Within r²SCAN, cubic lead zirconium oxide is found to have a volume of 14.4 Å³ per atom. In the lab, PbZrO3 (Pbam) shows a volume of 14.27 Å³/atom (100 K, diffraction). disodium carbonate [C2/m] (+3% uniaxial strain along [001]) was studied in PBE+D3, where its volume equals 11.8 Å³ per atom. Measurements on unstrained Na2CO3 (C2/m) find a volume of 11.56 Å³/atom (295 K, diffraction). Within r²SCAN, cubic perovskite caesium cadmium fluoride [Pm3̄m] (-2.4% biaxial strain in the (001) plane) is found to have a volume of 17.5 Å³ per atom. Within vdW-DF2, Hg₂Pt [P4/mmm] (-1.5% uniaxial strain along [110]) is found to have a volume of 25.4 Å³ per atom. As measured, unstrained Hg2Pt (P4/mmm) has a volume of 21.33 Å³/atom (diffraction).